Calculated properties

## PbZrBr6 (P312), sheet, 1 layer
r²SCAN+D3(BJ) results
calculated E_g (direct): 3.060 eV

## Li4SSe (R-3m, rhombohedral), (11-20)-oriented surface, d_slab = 10.4 Å
DFT-HSE06 results
calculated E_g (direct): 4.056 eV

## PdPtSe2S2 (P-1), sheet, 2 layers
GLLB-SC results
calculated E_g (direct): 1.985 eV

## MoSeTe (P3m1), sheet, 2 layers
GLLB-SC results
calculated E_g (direct): 0.989 eV

## K3P (P63/mmc, hexagonal), (0001)-oriented surface, d_slab = 20.3 Å
DFT-HSE06 results
calculated E_g (direct): 0.825 eV

## GaSc2N3 (P-3m1, trigonal), (10-10)-oriented surface, d_slab = 8.2 Å
DFT-PBEsol results
calculated E_g (direct): 0.936 eV

## Cd4ZnS2Se3 (Imm2, orthorhombic)
DFT-PBEsol results
calculated E_g (direct): 0.700 eV

## In2GaAs3 (I-4m2), (100) surface, 4.2 Å film
HSE03 results
calculated E_g (direct): 1.678 eV

## beta-MoSi2 (P6222, hexagonal)
DFT-HSE06 results
calculated E_g (direct): 1.142 eV

## CdS (P63/mmc, hexagonal), (10-10)-oriented surface, d_slab = 6.6 Å
HSE06@PBE results
calculated E_g (direct): 1.554 eV
measured: bulk CdS (wurtzite, P63mc): band gap = 2.5 eV

## PbSnBr4 (C2/m, monoclinic)
DFT (LDA) results
calculated E_g (direct): 1.993 eV

## molybdite (MoO3)
DFT (LDA) results
calculated E_g (direct): 2.567 eV
measured: MoO3 (orthorhombic alpha-MoO3, Pnma): smallest direct gap = 3.2 eV (nanostructure, diffuse reflectance spectroscopy)

## wurtzite MgO (P63mc), (11-20) surface, 6.6 Å film
DFT-r2SCAN results
calculated E_g (direct): 3.711 eV
measured: bulk MgO (rocksalt, Fm-3m): band gap = 7.5 eV (approximate value)

## CdO (Fm-3m), (001) surface, 9.4 Å film
DFT-r2SCAN results
calculated E_g (direct): 1.551 eV
measured: bulk CdO (cubic, Fm-3m): smallest direct gap = 2.27 eV

## KO3Br (R3m, rhombohedral), (11-20)-oriented surface, d_slab = 17.8 Å
DFT-HSE06 results
calculated E_g (direct): 5.396 eV

## ZrTiO4 (Pmn21, orthorhombic), (100)-oriented surface, d_slab = 3.9 Å
DFT-HSE06 results
calculated E_g (direct): 5.948 eV
measured: bulk ZrTiO4 (alloy, Pbcn): band gap = 3.65 eV (diffuse reflectance at room temperature)

## scrutinyite-type SnO2, (001)-oriented surface, d_slab = 10.5 Å
PW91 results
calculated E_g (direct): 0.676 eV
measured: SnO2 (Pbcn): band gap = 3.74 eV (film, optical transmission)

## erlichmanite (OsS2), (001)-oriented surface, d_slab = 11.3 Å
DFT-HSE06 results
calculated E_g (direct): 1.156 eV

## SnPtS4 (Imma, orthorhombic), (110)-oriented surface, d_slab = 10.2 Å
PBE0@PBE results
calculated E_g (direct): 2.051 eV

## BiSeCl (Pnma, orthorhombic), (010)-oriented surface, d_slab = 6.2 Å
HSE06@PBE results
calculated E_g (direct): 2.190 eV

## 3C-SiC (F-43m, cubic), (110)-oriented surface, 15.4 Å slab, dangling bonds saturated with H
HSE06@PBE results
calculated E_g (direct): 2.643 eV
measured: bulk SiC (3C, F-43m): smallest direct gap = 6.0 eV (298 K)

## CdI2-type HfSe2, sheet, layer count 5
DFT-r2SCAN results
calculated E_g (direct): 1.712 eV
measured: bulk HfSe2 (1T, P-3m1): smallest direct gap = 2.02 eV (reflectivity)

## SnPtSSe3 (Pm, monoclinic), sheet, layer count 2
DFT-HSE06 results
calculated E_g (direct): 1.677 eV

## HfZrO4 (Pc, monoclinic)
revTPSS results
calculated E_g (direct): 4.374 eV

## zinc-blende SiGe (F-43m), (110) surface, 3.9 Å film, hydrogen-capped
PBE0@PBE results
calculated E_g (direct): 3.537 eV

## rhombohedral Sb2Se3 (R-3m, rhombohedral)
PBE+D3 results
remark: doubtful: the gap is so narrow that the bands may be crossed or inverted
calculated E_g (direct): 0.033 eV
measured: Sb2Se3 (orthorhombic, Pnma): smallest direct gap = 1.17 eV (298 K)

## SnSSe (P21/m, monoclinic), sheet, layer count 3
PBE+D3(BJ) results
calculated E_g (direct): 0.911 eV

## cubic diamond (C), (111)-oriented surface, 10.3 Å slab, dangling bonds saturated with H
GLLB-SC results
calculated E_g (direct): 6.074 eV
measured: bulk C (diamond, Fd-3m): smallest direct gap = 7.02 eV (single crystal, 295 K, type IIb, optical)

## SnGeSe2 (Pmc21), sheet, 2 layers
HSE06@PBE results
calculated E_g (direct): 1.288 eV

## GaTaO4 (I41/amd), (110) surface, 6.8 Å film
HSE06@PBE results
calculated E_g (direct): 4.858 eV

## BaMg2P2 (P-3m1), (11-20) surface, 6.6 Å film
DFT-PBE results
calculated E_g (direct): 1.094 eV

## PbSbAsO6 (P312, trigonal), (11-20)-oriented surface, d_slab = 7.8 Å
DFT-PBE results
calculated E_g (direct): 2.462 eV